First-principles data

* tetragonal Co2 Ga1 Ir4 W1 (P4/mmm, #123), no spin: r2SCAN enthalpy of formation -0.19 eV atom⁻¹
* BaSrP4N8 (Imm2): r2SCAN enthalpy of formation -1.05 eV atom⁻¹
* CoNi14In7 (C2/m): PBEsol enthalpy of formation -0.09 eV atom⁻¹
* hexagonal Fe3 Si1 (P6_3/mmc, #194): r2SCAN enthalpy of formation -0.16 eV atom⁻¹ [experimental value: Fe3 Si1 (Fm-3m): formation enthalpy = -0.243 eV/atom (298 K)]
* rhombohedral B6 K2 P1 Si1 (R-3m, #166): r2SCAN+rVV10 enthalpy of formation -0.18 eV atom⁻¹
* Hg2SiO4 (Fddd): HSE06 enthalpy of formation -1.41 eV atom⁻¹
* monoclinic C5H2N3Cl (Cm, #8): r2SCAN+D4 enthalpy of formation 0.31 eV atom⁻¹
* cubic Au1 Co3 N1 (Pm-3m, #221): r2SCAN enthalpy of formation 0.02 eV atom⁻¹
* tetragonal Br6 K2 Tc1 (P4/mnc, #128): r2SCAN+rVV10 enthalpy of formation -1.27 eV atom⁻¹
* orthorhombic C2 Co1 Yb1 (Amm2, #38): r2SCAN enthalpy of formation -0.28 eV atom⁻¹
* YO(OH) (P21/m): r2SCAN+rVV10 enthalpy of formation -2.92 eV atom⁻¹
* orthorhombic K1 Li1 Sc2 Se4 (Cmcm, #63): r2SCAN+rVV10 enthalpy of formation -1.80 eV atom⁻¹
* Cs4Mo2O7(O2) (P1): r2SCAN+U enthalpy of formation -2.02 eV atom⁻¹
* hexagonal YFeO3 (P6_3cm, #185): r2SCAN+U enthalpy of formation -2.85 eV atom⁻¹
* cubic Cd1 Dy2 O4 (Fd-3m, #227): r2SCAN enthalpy of formation -3.06 eV atom⁻¹
* rhombohedral BaTiO3 (R3m), no spin: r2SCAN enthalpy of formation -3.41 eV atom⁻¹ [experimental value: BaTiO3 (P4mm): formation enthalpy = -1660 kJ/mol, or -3.441 eV/atom (298 K, Barin's thermochemical tables)]